Simulation summary

Li3Al2 (R-3m), +1% biaxial strain in the (0001) plane | RPBE | calculated electronic band gap 0.00 eV
CsCl-type RbBr (Pm-3m), on the lattice of CsBr | DFT (PBEsol) | mean NN distance 3.672 Å | ⟨d$_{NN}$⟩ (Rb site, 8-fold coordination) 3.672 Å
Na$_3$TaO$_8$ (#121) | MACE-MPA-0 (machine-learned potential) (remark: doubtful: it relaxed to a cell whose proportions differ from the given one's by over 8%) | lowest optical-branch frequency at the BZ center (negative for an imaginary mode) 30.16 cm-1
MoSiC$_2$ (#156), +3% uniaxial strain along [0001] | DFT (r2SCAN) | volume per atom 11.8 Å³/atom
ZrNbTi$_2$O$_8$ (#21) | DFT (PBEsol) | highest spin moment of any atom 0.121 Bohr magnetons
NaFeO$_2$ (#12), +2.4% biaxial strain in the (100) plane, other dimensions held | DFT (r2SCAN) | highest spin moment of any atom 4.091 Bohr magnetons; vs experimental value: unstrained NaFeO2 (β, Pna21): ordered moment 4.2 μB (for Fe, 290 K)
NiAg9Al2 (P-3m1), at 2.5 GPa | CHGNet 0.3.0 (machine-learned potential) | volume per atom 16.7 Å³/atom
As3Se2S (P-3m1), at 20 GPa | PBE+D3(BJ) | volume per atom 16.3 Å³/atom
WSe$_2$, two-dimensional crystal, -0.5% biaxial strain in its plane | DFT (PBEsol) | valence band maximum below the vacuum level 5.12 eV
TlGaSeTe (#160), +3.6% shear strain between [1-100] and [0001] | PBE+D4 (remark: doubtful: the cell may not be fully relaxed) | strain energy per atom 1.545 meV atom⁻¹ | shear stress σ$_s$ 0.572 GPa
HgZnTe$_2$ (#115), -3% biaxial strain in the (110) plane | DFT (PBE) | volume per atom 32.2 Å³/atom
Cs$_3$Bi (#225) | DFT (PBEsol) | electron effective mass m* 0.12 m_e
TaNO (#12), -1.5% uniaxial strain along [010], other dimensions held | SevenNet-0 (machine-learned potential) | strain energy per atom 3.151 meV atom⁻¹ | uniaxial stress σ (positive in tension) -4.936 GPa
Pt$_3$PdGe$_2$Si$_2$ (#6), +0.8% uniaxial strain along [100] | DFT (PBEsol) | volume per atom 15.5 Å³/atom
TaSbO$_5$ (#38) | PET-MAD-S 1.6 (machine-learned potential) | volume per atom 13.7 Å³/atom
CdZnTe2 (P3m1), +1.5% uniaxial strain along [11-20] | DFT (PBEsol) | strain energy per atom 0.960 meV atom⁻¹ | uniaxial stress σ (positive in tension) 0.704 GPa
V$_3$O$_7$F (#65) | PBE+U | highest spin moment of any atom 0.000 Bohr magnetons
InAlP$_2$ (#160), -1.2% uniaxial strain along [11-20] | GFN1-xTB (tight binding) | volume per atom 23.8 Å³/atom
Ti$_3$WAl$_8$ (#38) | SevenNet-0 (machine-learned potential) (remark: without LO-TO splitting) | maximum zone-center phonon frequency (no LO-TO splitting) 285 cm-1
tetragonal Ba$_2$CoSi$_2$O$_7$, +4.5% shear strain between [110] and [001] | DFT (PBE) | net magnetic moment μ 0.25 Bohr magnetons per atom
V$_2$SSe$_3$ (#156), +2% biaxial strain in the (0001) plane, other dimensions held | DFT (PBE) | average DOS within approximately ±0.2 eV of the Fermi level 0.377 states/eV per atom | spin polarization ratio near the Fermi energy -41.75 % | highest spin moment of any atom 0.839 Bohr magnetons
Si$_4$CSn$_3$ (#6), +1% uniaxial strain along [010] | DFT-LDA | volume per atom 21.1 Å³/atom
Pb$_2$Se$_2$VO$_8$Cl (#4), at 4 GPa | DFT (r2SCAN) | unit-cell edge length a 8.117 Å | cell parameter along the b axis 5.229 Å | lattice parameter c 10.42 Å | ρ$_{calc}$ 6.326 g/cm³ | mean NN distance 1.896 Å | minimum distance from O to its nearest neighbors 1.643 Å; vs experimental value: Pb2Se2VO8Cl (monoclinic) at ambient pressure: density 5.926 g/cm³ (calculated from X-ray cell); Pb2Se2VO8Cl (P21): a = 8.333, b = 5.317, c = 10.71 Å (single crystal, 293 K, single-crystal X-ray diffraction, on the paper's own axes)
delta′-Ti$_2$N (#141), +1.6% biaxial strain in the (001) plane | PET-MAD-S 1.6 (machine-learned potential) | volume per atom 12.8 Å³/atom; vs experimental value: unstrained Ti2N (I41/amd): volume 12.58 Å³/atom (diffraction)